{"formula": "orthorhombic ordered Sn0.5Ge0.5", "sg": "No. 53", "case": "-0.5% biaxial strain in the (001) plane", "xc": "DFT (PBEsol)", "mean density of states in a window of roughly ±0.2 eV centred on EF [states/eV per atom]": 0.105, "E_strained − E_unstrained [meV/atom]": 0.417, "avg. in-plane stress (+ = tension) [GPa]": -0.424}
{"formula": "ε-Cu3Sn", "sg": "Pmmn", "case": "+3.6% biaxial strain in the (001) plane", "xc": "DFT (PBEsol)", "remark": "doubtful", "E_strained − E_unstrained [meV/atom]": 14.78}
{"formula": "hexagonal Se4TaV", "sg": "No. 187", "xc": "r2SCAN meta-GGA", "total magnetic moment per atom [μB/atom]": 0.2}
{"formula": "monoclinic Cu3Ni3Sn2", "sg": "No. 6", "case": "+2% uniaxial strain along [100]", "xc": "PET-MAD-S 1.6 (machine-learned potential)", "atomic volume [Å3/atom]": 13}
{"formula": "tetragonal HfO6Pb2Sn", "sg": "No. 107", "case": "at 2 GPa", "xc": "AM05", "atomic volume [Å3/atom]": 14}
{"formula": "wakefieldite (CeO4V)", "xc": "r2SCAN meta-GGA", "atomic volume [Å3/atom]": 14, "expt.": "volume 14.83 Å³/atom (diffraction)"}
{"formula": "Ti3VSi8", "sg": "C222", "xc": "DFT-LDA", "mean density of states in a window of roughly ±0.4 eV centred on EF [states/eV per atom]": 0.309}
{"formula": "rhombohedral FeGaO3", "sg": "No. 155", "case": "+1.2% biaxial strain in the (11-20) plane", "xc": "optB88-vdW", "remark": "not the ground state", "highest spin magnetic moment among all atomic sites [Bohr magnetons]": 4.067, "expt.": "unstrained FeGaO3 (Pna21): ordered moment 3.9 μB (for Fe, Fe1 site)"}
{"formula": "hexagonal Ga2Li", "sg": "No. 191", "xc": "DFT (PBEsol)", "remark": "without LO-TO splitting", "highest phonon wavenumber at q = 0 (without LO–TO splitting) [cm⁻¹]": 264}
{"formula": "rhombohedral Co3NiSi8", "sg": "No. 166", "case": "-0.5% uniaxial strain along [11-20]", "xc": "DFT (PBE)", "lattice parameter c [angstrom]": 37.30, "ρ [g/cm3]": 4.945, "mean nearest-neighbour distance [angstrom]": 2.302, "minimum distance from Ni to its nearest neighbors [angstrom]": 2.334, "longest Ni–neighbour distance in the first coordination sphere [angstrom]": 2.384, "mean ε_trans [%]": 0.162}
{"formula": "trigonal SSeW", "sg": "No. 164", "case": "+1.2% uniaxial strain along [1-100]", "xc": "GFN1-xTB (tight binding)", "atomic volume [Å3/atom]": 18}
{"formula": "rhombohedral CoTe2Zn", "sg": "No. 166", "xc": "MACE-MPA-0 (machine-learned potential)", "polycrystalline shear modulus in the Voigt-Reuss-Hill approximation [GPa]": 24.62, "Hill Young's modulus EH [GPa]": 65.08, "C11 [GPa]": 102.0, "C12 [GPa]": 40.05, "C13 [GPa]": 46.24, "C33 [GPa]": 80.17}
{"formula": "GeBi4Te7", "sg": "P-3m1", "xc": "AM05", "me* [m_e]": 0.11, "expt.": "electron mass 0.27 m_e (conductivity mass, strongly degenerate n-type, reflectivity)"}
{"formula": "hexagonal CaCr6O12Sr2", "sg": "No. 174", "xc": "r2SCAN meta-GGA", "highest spin magnetic moment among all atomic sites [Bohr magnetons]": 2.940}
{"formula": "hexagonal NbTe2", "sg": "No. 194", "xc": "PBE+D3(BJ)", "mean density of states in a window of roughly ±0.2 eV centred on EF [states/eV per atom]": 0.810, "orientationally averaged unscreened plasma frequency [eV]": 3.028, "ωp (basal plane) [eV]": 3.450, "free-carrier plasma energy in the c direction [eV]": 1.924, "directionally averaged resistivity–mean free path product [10⁻¹⁶ Ω m²]": 17.93, "basal-plane resistivity scaling figure of merit (ρ0λ) [10⁻¹⁶ Ω m²]": 13.93}
{"formula": "rhombohedral ordered In0.75Ga0.25P", "sg": "No. 160", "xc": "PET-OMat-S (machine-learned potential)", "atomic volume [Å3/atom]": 25}
{"formula": "monoclinic HfO2", "sg": "No. 12", "xc": "r2SCAN meta-GGA", "remark": "doubtful", "formation energy per atom [eV/atom]": -3.8, "expt.": "HfO2 (monoclinic, P21/c): formation enthalpy -1113 kJ/mol (298 K)"}
{"formula": "tetragonal CaIn2Si2", "sg": "No. 99", "xc": "DFT (PBEsol)", "formation energy per atom [eV/atom]": 0.0}
{"formula": "tetragonal Fe3Mn", "sg": "No. 123", "case": "-2% biaxial strain in the (110) plane", "xc": "DFT (PBE)", "mean density of states in a window of roughly ±0.2 eV centred on EF [states/eV per atom]": 1.091, "mean Fermi velocity ⟨vF⟩ [10⁵ m/s]": 2.644, "spin polarisation of the electronic states near the Fermi level [%]": 47.48, "highest spin magnetic moment among all atomic sites [Bohr magnetons]": 2.147, "E_strained − E_unstrained [meV/atom]": 6.878, "avg. in-plane stress (+ = tension) [GPa]": -4.819}
{"formula": "tetragonal O6Pb2SnTi", "sg": "No. 107", "case": "-2% uniaxial strain along [100]", "xc": "DFT (PBEsol)", "calculated energy gap [eV]": 2.4}
{"formula": "monoclinic AlC2SiZr4", "sg": "No. 6", "case": "at 20 GPa", "xc": "PET-OMAD-S (machine-learned potential)", "atomic volume [Å3/atom]": 14}
{"formula": "trigonal S4SnTi", "sg": "No. 164", "case": "+1.6% biaxial strain in the (0001) plane, other dimensions held", "xc": "SevenNet-0+D3(BJ) (machine-learned potential)", "lowest optical-branch frequency at the BZ center (negative for an imaginary mode) [cm⁻¹]": 30.41}
{"formula": "rock-salt BaSe", "sg": "No. 225", "case": "at 1 GPa", "xc": "vdW-DF2", "me* [m_e]": 0.38}
{"formula": "orthorhombic Cu7MnSb4", "sg": "No. 38", "xc": "DFT (PBE)", "mean density of states in a window of roughly ±0.4 eV centred on EF [states/eV per atom]": 0.398, "spin polarisation of the electronic states near the Fermi level [%]": -15.54, "highest spin magnetic moment among all atomic sites [Bohr magnetons]": 3.157}